DFT results

We ran WC on AuRbICl (R3m) and found that its calculated band gap is 3.13 eV.
We ran r2SCANh on HfZnN<sub>2</sub> (R-3m) and found that its calculated band gap is 2.64 eV.
We ran HSE on Al<sub>4</sub>InAs<sub>4</sub>Sb (Imm2) and found that its calculated band gap is 1.64 eV.
When Sr<sub>2</sub>C<sub>3</sub> (Pnnm) is calculated with DD-RSH-CAM+SOC, the calculated band gap is 2.42 eV.
We ran HISS on MgSe (R3m) (under uniaxial strain of +3% in the [1-100] direction, other dimensions fixed) and found that its calculated band gap is 3.89 eV. As measured, unstrained MgSe (zinc blende, F-43m) has a band gap of 4.05 eV (300 K).
We ran HISS on Zn<sub>2</sub>C (P6<sub>3</sub>/mmc) (using the Al<sub>2</sub>C cell parameters) and found that its calculated band gap is 0.00 eV.
We ran PBEsol+U on Zn<sub>4</sub>HgSe<sub>2</sub>Te<sub>3</sub> (R3m) (under uniaxial strain of +2.4% in the [11-20] direction) and found that its calculated band gap is 0.00 eV.
We ran HSE on WMoTi6Ge4 (C2/m, monoclinic) and found that its calculated band gap is 0.00 eV.
We ran HSE on Ni<sub>2</sub>Nb<sub>2</sub>GeSi (P4mm) and found that its calculated band gap is 0.00 eV.
When CsGeSbBr<sub>6</sub> (P312) is calculated with DFT-LDA, the calculated band gap is 2.53 eV.
We ran HSE12 on TaHfSi (P4/nmm) and found that its calculated band gap is 0.00 eV.
When ScBr<sub>2</sub>I (C2/m) (using the TlBr<sub>2</sub>I cell parameters) is calculated with DFT-LDA, the calculated band gap is 0.00 eV.
We ran HSE on Ga2Al2N3P (P3m1) (+2.4% uniaxial strain along [1-100]) and found that its calculated band gap is 0.00 eV.
When InLa<sub>2</sub>MgN (P4/mmm) is calculated with LDA (VWN), the calculated band gap is 0.00 eV.
We ran HSE12s on BiWO<sub>4</sub> (Pnc2) and found that its calculated band gap is 0.00 eV.
We ran r2SCAN0+SOC on LaSe<sub>2</sub> (Immm) ((010) in-plane biaxial strain of +2.25%, no out-of-plane cell relaxation) and found that its calculated band gap is 2.85 eV. In the lab, LaSe2 (P21/c) shows a band gap of 1.06 eV (film, optical transmission).
When CdCu<sub>2</sub>GeSe<sub>3</sub>Te (Cm) (under uniaxial strain of +1% in the [010] direction, other dimensions fixed) is calculated with HSE, the calculated band gap is 0.80 eV.
When Hf2ZrTi3Al6 (C2/m) is calculated with r²SCAN, the calculated band gap is 0.00 eV.
We ran DD-r2SCANH on AlBN<sub>2</sub> (P-4m2) (+0.75% equibiaxial strain in (110)) and found that its calculated band gap is 5.17 eV.
When GaAl3P3Sb (Amm2) (on the lattice of GaAl3P3As) is calculated with HSE, the calculated band gap is 0.78 eV.
We ran mBEEF on Al<sub>3</sub>In<sub>2</sub>P<sub>2</sub>Sb<sub>3</sub> (R3m) (under 0.5 GPa) and found that its calculated band gap is 0.27 eV.
We ran HSE03 on Ta<sub>4</sub>AsP<sub>3</sub> (Cm) and found that its calculated band gap is 0.00 eV.
When MoInO<sub>4</sub>F (C2/m) is calculated with r²SCAN, the calculated band gap is 4.40 eV.
We ran HSE on Zn<sub>2</sub>Ca (Imma) and found that its calculated band gap is 0.00 eV.
We ran r²SCAN on SnGaMg<sub>5</sub> (P4/mmm) and found that its calculated band gap is 0.00 eV.
When In2Si2O7 (C2/m) (-1% uniaxial strain along [001]) is calculated with HSE, the calculated band gap is 4.74 eV.
We ran HSE on KSrI3 (Cmcm) (at 4 GPa) and found that its calculated band gap is 4.39 eV.
We ran HISS on ZrTaSnS6 (P3m1) (at 3 GPa) and found that its calculated band gap is 0.00 eV.
When Tl<sub>2</sub>AgRbBrCl<sub>3</sub> (Pm) (using the RbKTl<sub>2</sub>BrCl<sub>3</sub> cell parameters) is calculated with r²SCAN, the calculated band gap is 2.96 eV.
We ran HSE on Heusler ZrNi2Ga (Fm-3m) and found that its calculated band gap is 0.00 eV. In experiments on ZrNi2Ga (Fm-3m), the band gap is 0 eV (L2_1 Heusler, a metal, no gap).
When Sc<sub>3</sub>La<sub>2</sub>P<sub>4</sub>As (Imm2) ((010) in-plane biaxial strain of +2.4%, no out-of-plane cell relaxation) is calculated with MN15-L, the calculated band gap is 0.00 eV.
When Na2GeMoN4 (I-4) (+0.8% uniaxial strain along [001]) is calculated with HSE, the calculated band gap is 2.83 eV.